When Sb$_{3}$Sc$_{4}$Se [Cmmm] is calculated with HSE06, the D(E) averaged from about 0.4 eV below to about 0.4 eV above E$_{F}$ is 0.262 states/eV per atom. We ran PET-OMat-S (machine-learned potential) on Ni$_{3}$PdPt$_{2}$ [P3m1] and found that its bulk elastic modulus is 204 GPa. When As$_{2}$OS [P-1] is calculated with rVV10, the volume per atom is 21.2 A^3/atom. When CrAg3Se4 [P-43m] is calculated with LDA, the D(E) averaged from about 0.4 eV below to about 0.4 eV above E$_{F}$ is 0.500 states/eV per atom, the spin polarization near the Fermi level is 53.04 % and the maximum local spin moment is 1.452 μ_B. We ran optB88-vdW on $\mathrm{Mn_{Co}}$ (site 4 of 4) in Co$_{2}$CuRu [R3m] (25% Mn substitution) and found that its D(E) averaged from about 0.4 eV below to about 0.4 eV above E$_{F}$ is 1.276 states/eV per atom, its spin polarization near the Fermi level is -20.05 %, its total spin moment per cell is 5.633 μ_B and its maximum local spin moment is 1.605 μ_B. When Cr2Co5Ir [I4/mmm] is calculated with PBEsol (remark: doubtful), the volume per atom is 10.9 A^3/atom. When the (100) surface of CaCu2P2 [P4/nmm] (4.0 Å film) is calculated with r²SCAN, the D(E) averaged from about 0.2 eV below to about 0.2 eV above E$_{F}$ is 0.410 states/eV per atom. When $\mathrm{N_{i}}$ (q = 0) in Al$_{4}$CrHf [Pmma] (24-atom supercell) is calculated with PBEsol, the D(E) averaged from about 0.4 eV below to about 0.4 eV above E$_{F}$ is 0.528 states/eV per atom, the spin polarization near the Fermi level is -5.43 %, the total spin moment per cell is 3.343 μ_B and the maximum local spin moment is 0.836 μ_B. When $\mathrm{Y_{Ir}}$ (q = 0) in IrMg$_{3}$Y$_{4}$ [P4/mmm] (supercell size: 32 atoms, reference: pure elements) is calculated with HSE06 (remark: doubtful: it includes the strain energy of another functional's geometry), the defect formation enthalpy ΔH$_{f}$ is 2.96 eV. When the (100) surface of RuIr5 [Cmmm] (5.7 Å film) is calculated with MACE-MPA-0 (machine-learned potential), the specific surface energy is 3.00 J/m². When $\mathrm{Li_{Pd}}$ in Cu$_{3}$Pd$_{2}$ [C2/m] (site fraction 1/12) is calculated with AM05, the D(E) averaged from about 0.4 eV below to about 0.4 eV above E$_{F}$ is 0.377 states/eV per atom. When Co2Ni3Si10 [Immm] is calculated with PET-OMat-S (machine-learned potential), the volume per atom is 13.0 A^3/atom. When AsCuPd$_{6}$ [I4/mmm] is calculated with PBEsol, the volume per atom is 14.2 A^3/atom. We ran PBEsol on a (11-20) slab of CKNO [R3m] (t$_{film}$ = 6.2 Å) and found that its calculated min. direct gap is 4.245 eV. We ran PBEsol on AsIn$_{5}$Sb$_{4}$ [R-3m] and found that its lattice parameter a is 4.180 angstrom, its c-axis length is 52.48 angstrom, its ρ is 7.128 g/cm3, its mean distance to the closest neighbouring atom is 2.951 angstrom and its separation of the closest pair of atoms is 2.853 angstrom. We ran r2SCAN+SOC on $\mathrm{Lu_{Ag}}$ in silver indium ditelluride (AgInTe$_{2}$) [I-42d] (site fraction 1/8) and found that its calculated max. energy gap near E$_{F}$ is 0.362 eV and its calculated HOMO-LUMO gap is 0.000 eV. When undoped AgInTe2 (I-42d) is measured, the band gap is 0.96 eV. When $\mathrm{Cu_{Ni}}$ in Al$_{4}$Co$_{2}$NiRu [C2] (site fraction 1/4) is calculated with LDA (remark: doubtful: it includes the strain energy of another functional's geometry), the ΔE$_{sub}$ is 0.92 eV. When a (100) slab of Br$_{5}$Cs$_{2}$MoO [I4mm] (t$_{film}$ = 3.7 Å) is calculated with LDA, the maximum local spin moment is 0.798 μ_B. When a (110) slab of Al$_{2}$FeMn [Cmcm] (t$_{film}$ = 4.1 Å) is calculated with HSE06 (remark: doubtful: it includes the strain energy of another functional's geometry), the specific surface energy is 1.07 J/m². When $\mathrm{Sb_{Ge}}$ in Ge$_{2}$PdYZn [I-4m2] (site fraction 1/10) is calculated with HSE06, the D(E) averaged from about 0.4 eV below to about 0.4 eV above E$_{F}$ is 0.173 states/eV per atom. When Co$_{2}$Ge$_{4}$Zr$_{3}$ [C2/m] is calculated with PBEsol, the volume per atom is 16.0 A^3/atom. We ran LDA on $\mathrm{Li_{Zn}}$ in In$_{2}$TiZn [P4/mmm] (site fraction 1/8) (remark: doubtful: it includes the strain energy of another functional's geometry) and found that its ΔE$_{sub}$ is -0.61 eV. We ran HSE06 on $\mathrm{Li_{Ge}}$ in Ge$_{3}$Ti$_{5}$ [P6$_{3}$/mcm] (16.7% Li substitution) and found that its D(E) averaged from about 0.4 eV below to about 0.4 eV above E$_{F}$ is 0.535 states/eV per atom. When $\mathrm{Si_{O}}$ (site 4 of 4) in monoclinic lanthanum orthotantalate (site fraction 1/16) is calculated with r²SCAN, the calculated max. energy gap near E$_{F}$ is 2.433 eV and the calculated HOMO-LUMO gap is 1.093 eV. We ran TASK on a neutral N vacancy (site 1 of 2) in Zr8Ga4CN3 [P-3m1] (48-atom cell) and found that its D(E) averaged from about 0.4 eV below to about 0.4 eV above E$_{F}$ is 0.358 states/eV per atom. When $\mathrm{Ge_{Si}}$ in SiSrZn [P6$_{3}$/mmc] (site fraction 1/8) is calculated with r2SCAN+D3(BJ), the ΔE$_{sub}$ is -0.34 eV. We ran PBEsol on BeHg$_{4}$Se$_{3}$Te$_{2}$ [Imm2] and found that its volume per atom is 28.4 A^3/atom. We ran PBEsol on $\mathrm{V_{Hf}}$ (q = 0) (site 2 of 2) in Co$_{4}$Hf$_{3}$Zr [R-3m] (32-atom supercell) and found that its D(E) averaged from about 0.4 eV below to about 0.4 eV above E$_{F}$ is 0.869 states/eV per atom, its spin polarization near the Fermi level is -0.82 %, its total spin moment per cell is 5.8 μ_B and its maximum local spin moment is 0.756 μ_B. When the (111) surface of In3Sn [Pm-3m] (13.6 Å film) is calculated with HISS, the WF is 4.03 eV. We ran HSE06 on Y2CdZnAs2O2 [P-4m2] and found that its hole effective mass (harmonic mean over directions) is 0.361 m_0. We ran r²SCAN on $\mathrm{N_{O}}$ (site 2 of 2) in Mg$_{5}$O$_{6}$V [C2/m] (site fraction 1/18) and found that its total spin moment per cell is 8 μ_B and its maximum local spin moment is 2.344 μ_B. We ran PBEsol+DMFT on the point defect Sr$_{Y}$ in Y$_2$MnGa$_8$ [Cmmm] (1/6 substitution) and found that its largest persistent d-electron local moment in the paramagnet is 1.986 μ_B and its largest instantaneous d-electron local moment is 2.602 μ_B.